Task: estimate the GGA-PBEsol result for sulvanite copper niobium sulfide.
Answer: lattice constant a 5.422 Å
In the lab, it shows a = 5.5 Å (294 K, diffraction).

Task: estimate the GFN1-xTB (tight binding) result for a neutral vacancy in β-tin silicon (cell size N_atoms = 32) (remark: doubtful: the k-mesh, or the interpolation on it, may be too coarse).
Answer: density of states within about 0.4 eV of the Fermi level 0.523 states/eV per atom

Task: estimate the r2SCAN+D3(BJ) result for zinc on the aluminum site in yttrium orthoaluminate (space group #155) (1 out of 8).
Answer: net spin moment of the cell 0.999 μB and largest spin moment on one atom 0.103 μB

Q: What does GGA-PBEsol give for the neutral carbon vacancy (next to 4 Mo and 2 W) in WMoC₂ (space group #25) (cell size N_atoms = 32)?
A: The mean outward shift of the defect site's first shell of neighbours is 0.016 Å and the largest shift of a host atom is 0.028 Å.

Task: estimate the MACE-MPA-0 (machine-learned potential) result for MnFeNi (space group #107).
Answer: shear modulus (Hill average) 75.05 GPa, Young's modulus (Hill average) 184.2 GPa, elastic constant C11 234.8 GPa, elastic constant C12 9.89 GPa, elastic constant C13 86.68 GPa and elastic constant C33 177.2 GPa
When MnFeNi (alloy, Fm-3m) is measured, the shear modulus is 76.1 GPa (293 K).

Task: estimate the DFT-LDA result for a neutral Zr-on-Ni antisite (16-fold site) in ZrNi5 (space group F-43m) (24-atom cell).
Answer: density of states within about 0.4 eV of the Fermi level 0.814 states/eV per atom

Q: What does DFT-LDA give for As substituting for Te in RhTe2 (space group Pa-3) (1 in 16)?
A: The density of states within about 0.4 eV of the Fermi level is 0.607 states/eV per atom.

Q: What does HSE06@PBE give for the (0001) surface plane of bismuth oxide (space group #167) (6.9 Å thick film)?
A: The electron affinity is 1.70 eV.

Q: What does GGA-PBE give for the (112̄0) surface plane of In₂Ga₂AlP₅ (space group #160) (4.0 Å thick film)?
A: The mean distance to the nearest neighbour is 2.371 Å, the distance between the film's outermost nuclei is 2.778 Å and the shortest distance between two atoms is 2.301 Å.

Q: What does r2SCAN+D3(BJ)-ATM give for ReMo₃S₃Se₂Te₃ (space group #8) (remark: doubtful: it includes the strain energy of another functional's geometry)?
A: The energy of mixing from Mo4S3Se2Te3 and Re4S3Se2Te3 in the Cm structure is 12.59 meV/atom.

Q: What does r2SCAN meta-GGA give for the (100) surface plane of GaAl₄Sb₅ (space group #44) (8.7 Å thick film)?
A: The mean distance to the nearest neighbour is 2.651 Å, the distance between the film's outermost nuclei is 7.115 Å and the shortest distance between two atoms is 2.629 Å.

Q: What does PBE0@PBE give for Ba₂TeS (space group #123)?
A: The calculated band gap is 3.05 eV.

Task: estimate the GGA-PBEsol result for the (100) surface of RuO2 (space group P42/mnm) (11.2 Å film).
Answer: surface energy 1.67 J/m²

Task: estimate the SevenNet-0 (machine-learned potential) result for indium on the cadmium site (site 2 of 2) in MgCd₂Zn₃O₆ (space group #8) (1 out of 6).
Answer: substitution energy -0.78 eV

Task: estimate the GGA-PBEsol result for BaNi₂As₂ (space group #12).
Answer: volume 19.5 Å³ per atom

Q: What does GGA-PBEsol give for Sb substituting for Si in beta-Si3N4 (space group P63/m) (1 in 18)?
A: The lattice constant a is 7.670 Å, the lattice constant c is 2.957 Å, the mean distance from the doped site to its 4 nearest neighbours is 2.035 Å and the change in volume per atom is 2.802 %.

Task: estimate the MACE-MPA-0 (machine-learned potential) result for Ba₂TaSnO₆ (space group #225).
Answer: bulk modulus 91 GPa

Task: estimate the GGA-PBEsol result for scandium on the titanium site (site 2 of 2) in Ti₄Si₃Ge (space group #69) (1 out of 16).
Answer: substitution energy 0.17 eV

Task: estimate the GGA-PBEsol result for Ga substituting for Al (4-fold site) in Al2CS (space group P3m1) (1 in 18).
Answer: calculated widest gap near the Fermi level 1.576 eV and calculated gap between filled and empty levels 1.576 eV

Task: estimate the GGA-PBEsol result for PtPd2 (space group I4/mmm).
Answer: density of states within about 0.2 eV of the Fermi level 2.117 states/eV per atom

Q: What does HSEsol give for a 2D form of HfSnS₂Se₂ (space group #10) (2-layer slab) (remark: doubtful: the run may have ended in a false, metastable or unconverged electronic or spin state)?
A: The calculated band gap is 0.00 eV.

Task: estimate the r2SCAN+D4 result for antimony on the tellurium site (next to 2 Se) in TeSe (space group #3) (16.7% Sb doping).
Answer: calculated gap between filled and empty levels 0.000 eV

Task: estimate the HSE06 hybrid DFT result for the (100) surface plane of AgO₄I (space group #121) (5.2 Å thick film).
Answer: calculated band gap 2.42 eV
When bulk AgO4I (I41/a) is measured, the band gap is 1.69 eV (direct).

Q: What does SevenNet-l3i5 (machine-learned potential) give for the neutral magnesium vacancy in magnesium metasilicate (space group #155) (40-atom supercell, referenced to the pure elements)?
A: The defect formation energy is 7.24 eV.